Calculated properties

Within r2SCAN, HfSnO4 (space group I-4m2) (+0.8% equibiaxial strain in (110)) is found to have an elastic strain energy of 0.937 meV/atom and an avg. in-plane stress (+ = tension) of 1.521 GPa.
Within r²SCAN+D3(BJ), Zr2S2SeTe (space group P3m1) is found to have a lowest q = 0 optical phonon frequency ν_opt (minus sign if imaginary) of 26.18 cm^-1.
Within r2SCAN, BaCu2Ga (space group R-3m) is found to have a room-temperature resistivity of 22.3 μΩ·cm.
Ba2EuCaMg2 (space group I4/mmm) was studied in HSE06 (remark: not the ground state), where its calculated electronic band gap equals 0.00 eV.
Within r2SCAN, MgAg2SnSe4 (space group P-42m) (-1.5% uniaxial strain along [001]) is found to have a lowest q = 0 optical phonon frequency ν_opt (minus sign if imaginary) of 11.00 cm^-1.
Within HSE06, rutile VO2 (space group P42/mnm) (at 2.5 GPa) is found to have a maximum local spin moment of 0.888 μB.
Ti3VAl2C2 (space group P3m1) was studied in PET-OMat-S (machine-learned potential) (remark: without LO-TO splitting), where its highest Γ-point phonon frequency equals 662 cm^-1.
Within evGW0@r²SCAN, K2HgTe2 (space group I4/mmm) is found to have a calculated lowest direct bandgap of 3.522 eV and a median energy of optical excitations of 6.616 eV.
Sn3Ge8Si (space group P3m1) (under +2.25% shear between [11-20] and [0001]) was studied in r2SCAN, where its elastic strain energy equals 1.400 meV/atom and its shear stress equals 0.781 GPa.
Rb2NaP (space group P63/mmc) (+1.5% equibiaxial strain in (0001)) was studied in HSE06, where its lowest q = 0 optical phonon frequency ν_opt (minus sign if imaginary) equals 52.60 cm^-1.
Within PET-OMat-S (machine-learned potential), D022 tantalum trialuminide (space group I4/mmm) (-1% equibiaxial strain in (100)) is found to have a mean atomic volume of 15.8 Å3/atom. When unstrained TaAl3 (I4/mmm) is measured, the volume is 15.75 Å³/atom (293 K, diffraction).
Within GAM, L12 VPt3 (uniaxially strained by +3% along [001], zero transverse strain) is found to have a magnetization M of 0.32 Bohr magnetons per atom. Measurements on unstrained VPt3 (Cu3Au type, Pm-3m) find a saturation moment per atom of 0.0253 μB (atomically ordered).